- Ba5Hf4O13 [I4/mmm, No. 139], under uniaxial strain of +1% in the [001] direction: CHGNet 0.3.0 (machine-learned potential) volume per atom 16 Å³ per atom
- L21 TiRu2Si, under uniaxial strain of +1% in the [110] direction: optB88-vdW volume per atom 14 Å³ per atom
- LuHfZr2N4 [P2/m, No. 10]: DFT-PBEsol ΔEf -1.9 eV atom⁻¹
- InGaP2 [P3m1, No. 156]: optB88-vdW (remark: without LO-TO splitting) top zone-centre optical mode 339 cm-1 [experiment: InGaP2 (alloy, F-43m): highest zone-centre phonon = 372 cm⁻¹ (infrared transmission)]